Compound & Symmetry & Case & Method & Remark & Result & observed \\
\hline
Ga4TeSe3 & P2/m & sheet, 2 layers & PBE+D3(BJ) & - & ionisation energy 5.4 eV & - \\
Cd4HgS5 & R3m & (11-20) surface, 6.3 Å film & DFT (LDA) & doubtful: it includes the strain energy of another functional's geometry & surface energy σ 0.5 J m-2 & - \\
D019 trititanium aluminide & - & - & SevenNet-l3i5 (machine-learned potential) & - & V/N 17 Å3/atom & volume 16.72 Å³/atom (300 K, diffraction) \\
zinc-blende magnesium telluride & - & Mg-site Sb, 12.5% Sb & PBE+D3 & doubtful & net spin magnetic moment per cell 0.432 Bohr magnetons; highest spin magnetic moment among all atomic sites 0.136 Bohr magnetons & - \\
intermetallic ScZr & #156 & neutral Zr-on-Sc antisite (site 3 of 5), 40-atom cell, Sc-rich & DFT (PBE) & - & E_f -0.1 eV & - \\
intermetallic NiAl2 & #71 & (001) facet, 16.0 Å film & DFT (PBEsol) & doubtful: it includes the strain energy of another functional's geometry & surface energy σ 1.8 J m-2 & - \\
portlandite (CaH2O2) & - & sheet, 3 layers & vdW-DF-cx & - & ionisation energy 4.8 eV & - \\
ordered Mo0.25W0.75Te2 & - & sheet & rSCAN & doubtful: it includes the strain energy of another functional's geometry & formation energy per atom -0.2 eV per atom & - \\
Mo2Se3Te & P-3m1 & neutral Te vacancy, 36-atom cell, from the pure elements & DFT (PBE) & doubtful: it includes the strain energy of another functional's geometry & E_f 1.3 eV & - \\
Mo5B2Si & Fmmm & Ga substituting for Si, 1 in 4 & DFT (r2SCAN) & - & average DOS within approximately ±0.4 eV of the Fermi level 0.575 states/eV per atom & - \\
SnPbSSe & #160 & - & DFT (PBEsol) & - & a-axis length 4.189 Å; c-axis lattice parameter 20.52 Å & - \\
HfNb2VC4 & R3m & - & DFT (PBE) & - & formation energy per atom -0.6 eV per atom & - \\
InN & F-43m & (110) surface, 3.5 Å film & PET-MAD-S 1.6+D3(BJ) (machine-learned potential) & - & surface energy σ 1.4 J m-2 & - \\
InAl2As2P & P3m1 & neutral In-on-P antisite, 54-atom cell & r²SCANh & - & highest spin magnetic moment among all atomic sites 0.327 Bohr magnetons & - \\
Cu2ZnPbS4 (copper zinc lead sulfide) & #82 & - & PET-OMAD-S (machine-learned potential) & - & V/N 20 Å3/atom & - \\
scandium orthoaluminate & #161 & (11-20) facet, 10.1 Å film & DFT (PBEsol) & - & surface energy σ 1.6 J m-2 & - \\